| formula | symmetry | case | experimental value | functional | remark | result |
|---|---|---|---|---|---|---|
| Mg2CdZnO4 | Pm | neutral Mg-on-Cd antisite (site 2 of 2), 32-atom cell, from the pure elements | - | GGA-PBEsol | - | defect formation energy -3.41 eV |
| L12 Fe₃Ni | - | (111) facet, film thickness 8.0 Å | - | GGA-PBEsol | - | mean distance to the nearest neighbour 2.455 Å; distance between the film's outermost nuclei 6.141 Å; shortest distance between two atoms 2.447 Å |
| Ag2CuPTe4 | I-4 | neutral Kr interstitial, 32-atom cell | - | HSE | - | calculated widest gap near the Fermi level 0.513 eV; calculated gap between filled and empty levels 0.513 eV |
| HfTa4Si3 | I4/mcm | (101) surface, 9.0 Å film | - | r2SCAN+SOC | - | work function 4.12 eV |
| ordered In₀.₂₅Ga₀.₇₅P₀.₂₅As₀.₇₅ | P1, #1 | (010) facet, film thickness 4.0 Å | - | r²SCAN | - | surface energy 0.53 J/m2 |
| ordered Sr₀.₅Ca₀.₅ZnO₂ | Pmn2₁, #31 | - | - | HSE | doubtful: it includes the strain energy of another functional's geometry | energy of mixing from SrZnO2 and CaZnO2 in the Pnma structure 13.00 meV/atom |
| Ba₃FeTa₂O₉ | P3̄m1, #164 | - | - | r2SCAN+rVV10 | doubtful: the run may have ended in a false, metastable or unconverged electronic or spin state | density of states within about 0.4 eV of the Fermi level 0.171 states/eV per atom; spin polarisation near the Fermi level -99.94 % |
| ruthenium monoboride | Immm, #71 | (010) facet, film thickness 7.4 Å | - | GGA-PBEsol | - | work function 5.51 eV |
| BeCdSn₂As₄ | I4̄, #82 | - | - | WC | - | calculated gap between filled and empty levels 0.028 eV |
| Ca₂Pt₂Pd₂P₃ | I4̄m2, #119 | - | - | r²SCAN | doubtful: it includes the strain energy of another functional's geometry | energy of formation -1.06 eV/atom |
| NbV₃Au₂ | Amm2, #38 | - | - | LDA | - | density of states within about 0.4 eV of the Fermi level 0.860 states/eV per atom |
| RbNdO₂ | R3̄m, #166 | - | volume 18.70 Å³/atom (diffraction) | mBEEF | - | volume 18.8 Å³/atom |
| Au₂InSn | R3m, #160 | (112̄0) facet, film thickness 4.0 Å | - | HISS | doubtful: it includes the strain energy of another functional's geometry | surface energy 0.60 J/m2 |
| VTlF2 | R-3m | (11-20) surface, 4.9 Å film | - | CHGNet 0.3.0 (machine-learned potential) | - | surface energy 0.48 J/m2 |
| Pt₄In₇Fe | Amm2, #38 | dopant pair: middle | - | HSE | doubtful: it includes the strain energy of another functional's geometry | interaction energy of the pair (negative for attraction) -0.391 eV |
| BiSO | I4/mmm, #139 | (100) facet, film thickness 7.8 Å | - | SOGGA | doubtful: it includes the strain energy of another functional's geometry | surface energy 0.56 J/m2 |
| Au₄InSb | P2/c, #13 | - | - | GGA-PBEsol | - | density of states within about 0.4 eV of the Fermi level 0.351 states/eV per atom |
| PdAu₃Al₄ | Cc, #9 | - | - | PET-OMat-S (machine-learned potential) | - | energy of formation -0.51 eV/atom |
| CaIrSn | P31m, #157 | neutral iridium vacancy defect (next to 6 Ca and 3 Sn), 27-atom supercell, referenced to the pure elements | - | GGA-PBEsol | - | defect formation energy 0.28 eV |
| 9R-barium ruthenium trioxide | R3̄m, #166 | substitutional rubidium on the barium site (site 2 of 2), 1 out of 6 | - | GGA-PBEsol | - | density of states within about 0.4 eV of the Fermi level 0.590 states/eV per atom |
| Co₂Al₃Si | Fd3̄m, #227 | substitutional palladium on the cobalt site, 1 out of 8 | - | r²SCAN | - | density of states within about 0.4 eV of the Fermi level 0.355 states/eV per atom |
| Ir₅Rh | Amm2, #38 | (110) facet, film thickness 5.8 Å | - | HSE | - | calculated band gap 0.00 eV |
| Li₂NbVSe₄ | P6̄m2, #187 | (112̄0) facet, film thickness 8.6 Å | - | GGA-PBEsol | doubtful | mean distance to the nearest neighbour 2.498 Å; distance between the film's outermost nuclei 7.294 Å; shortest distance between two atoms 2.303 Å |
| Ca₄BiTe₂Br | I4/mmm, #139 | (100) facet, film thickness 15.7 Å | - | HSE | - | calculated smallest direct gap 1.875 eV |